Computed values

At the DFT-HSE06 level, Cs2HgOBr2 [C2/m, No. 12] shows a computed smallest valence-to-conduction band separation at the same k-point of 3.88 eV.

According to r2SCAN+U, Pb3V2O8 [R-3m] has a density ρ of 7.48 g cm⁻³ and an energy relative to competing phases of 22 meV/atom.

At the DFT-r2SCAN level, Ga3Se2S [P3m1, No. 156] shows a mean atomic volume of 24.6 A^3/atom.

At the DFT-r2SCAN level, TlSbB2O6 [Cc, No. 9] shows a magnetic moment of 0.00 μB per atom.

According to DFT-PBEsol, Li3CuMo2O8 [R-3m, No. 166] has a density ρ of 4.50 g cm⁻³.

According to DFT-PBE, LiCu2PS4 [Pmn2_1, No. 31] has a computed band gap of 1.51 eV.

At the DFT-PBE level, grattarolaite (Fe3O3(PO4)) [R3m] shows a mean atomic volume of 11.8 A^3/atom. As measured, it has a volume of 11.54 Å³/atom (diffraction).

According to DFT-r2SCAN, NaZrS2 [P63/mmc] has a density ρ of 3.70 g cm⁻³, an energy relative to competing phases of 28 meV/atom, a cohesive energy (E_coh) of 4.89 eV atom⁻¹ and a density of states at the Fermi level of 0.38 per eV per atom.